Compound & Symmetry & Case & Theory & Remark & V/N [Å3/atom] & experimental value \\
\hline
C10H10Br6IN2P & C2/m, #12 & - & PET-MAD-S 1.6+D3(BJ) (machine-learned potential) & - & 16 & - \\
wurtzite manganese selenide & - & - & PBEsol & not the ground state & 25 & volume = 24.70 Å³/atom (diffraction) \\
WZn7 & Fm-3m & - & HSE06 & - & 15 & - \\
NbW2Re4 & I4mm, #107 & - & PET-OMat-S (machine-learned potential) & - & 16 & - \\
KSmS2 & R-3m, #166 & - & PBEsol & - & 26 & volume = 26.78 Å³/atom (293 K, diffraction) \\
cubic hafnium(IV) nitride & I-43d, #220 & - & HSE06 & - & 11 & volume = 10.75 Å³/atom (diffraction) \\
YScOS2 & P4/nmm, #129 & - & r2SCAN & - & 19 & - \\
CH3Cl3Sn & Pnma, #62 & under 1 GPa & r2SCAN+D3(BJ) & - & 18 & CH3Cl3Sn (Pnma) at ambient pressure: volume = 20.38 Å³/atom (293 K, diffraction) \\
Ga9In3N2 & P-3m1, #164 & - & r2SCAN & - & 18 & - \\
Ca2Pd2InSn3 & Cm, #8 & - & r2SCAN & - & 23 & - \\
HfW2O8 (hafnium tungstate) & P-3m1, #164 & - & PET-OMAD-S+D3(BJ) (machine-learned potential) & - & 16 & - \\
TiNbW2Ru4Co8 & I4mm, #107 & - & SevenNet-l3i5 (machine-learned potential) & - & 13 & - \\
AlAsO4 & C2221 & -3% biaxial strain in the (001) plane & HSE06 & - & 15 & unstrained AlAsO4 (P3121): volume = 13.61 Å³/atom (173 K, diffraction) \\
CsBrF6 & R-3m & - & PBEsol & doubtful: two programs disagree under PBEsol & 19 & CsBrF6 (R-3): volume = 17.48 Å³/atom (diffraction) \\
Rb2SeI6 & Fm-3m, #225 & - & HSE06 & - & 43 & - \\
GdLa2O4Cl & P4/mmm, #123 & - & PBEsol & - & 18 & - \\
UAgSn & P63/mmc, #194 & - & PBEsol & - & 21 & - \\
Ti2Nb4Mo8AlAg & C2/m & -0.8% uniaxial strain along [100] & MACE-MPA-0 (machine-learned potential) & - & 17 & - \\
SrCl2 (strontium chloride) & R-3m, #166 & - & PET-OMat-S+D3(BJ) (machine-learned potential) & - & 30 & SrCl2 (Fm-3m): volume = 28.23 Å³/atom (diffraction) \\
Au6In2Sb & C2/m, #12 & - & SevenNet-l3i5 (machine-learned potential) & - & 20 & - \\
Y3PdNiCuSi3 & P-6, #174 & under biaxial strain of +2.4% in the (0001) plane & HISS & - & 18 & - \\
PtNiCu3Al5 & P4mm, #99 & - & PBEsol & - & 13 & - \\
CH4N2Se & P-421m & +3% biaxial strain in the (001) plane & MACE-MPA-0+D3(BJ) (machine-learned potential) & - & 14 & - \\
ZrICl & P-1, #2 & - & r2SCAN+D3(BJ) & - & 27 & - \\
C6H18B3Cl6N3Pb3 & R3c, #161 & - & SevenNet-0+D3(BJ) (machine-learned potential) & - & 14 & - \\
MgHgZn2Te4 & Fmm2 & - & r2SCAN & - & 31 & - \\
C14H8S6 & P21/c, #14 & under 4 GPa & r2SCAN+D3(BJ) & - & 11 & C14H8S6 (P21/c) at ambient pressure: volume = 13.42 Å³/atom (298 K, diffraction) \\
MgLi2SnS4 & I-42m, #121 & - & PBEsol & - & 22 & - \\
Sc2TeN & P4/mmm & - & r2SCAN-L & - & 19 & - \\
In7N2P5 & I-4m2 & - & GFN1-xTB (tight binding) & - & 24 & - \\
CrBrI2 & Amm2, #38 & - & rVV10 & not the ground state & 33 & - \\
Cs2PdF3Br & Amm2, #38 & - & vdW-DF2 & doubtful: it relaxed to a cell whose proportions differ from the given one's by over 8% & 27 & - \\